Simulation summary

Calculations on C4H12Si (Pnma, No. 62) (at 8 GPa) with rVV10 yield an electron effective mass m* of 0.61 m0.
With HSE06+D3, we obtain for C6H5FN2S2 (P21/c, No. 14) an electron effective mass m* of 2.51 m0.
With optB88-vdW, we obtain for Ba2PbMoO6 (I4/m) (remark: doubtful) an electron effective mass m* of 1.85 m0.
With DFT (PBEsol), we obtain for the molybdenum selenide MoSe2 (P-6m2, No. 187) an electron effective mass m* of 0.65 m0. Experimentally, MoSe2 (1H monolayer, P63/mmc) has an electron mass of 0.8 m_e (monolayer, temperature dependence of Shubnikov-de Haas oscillation amplitude).
With r2SCAN meta-GGA, we obtain for the cesium lanthanum sulfide CsLaS2 (R-3m, No. 166) an electron effective mass m* of 0.58 m0.
With DFT-LDA, we obtain for Al3AsS3 (Cm, No. 8) an electron effective mass m* of 0.40 m0.
With LMBJ, we obtain for C4H8N3O4P (P1) (at 1.5 GPa) (remark: doubtful) an electron effective mass m* of 4.39 m0.
Calculations on KNaBeGeBr6 (R3, No. 146) with r2SCAN meta-GGA yield an electron effective mass m* of 1.08 m0.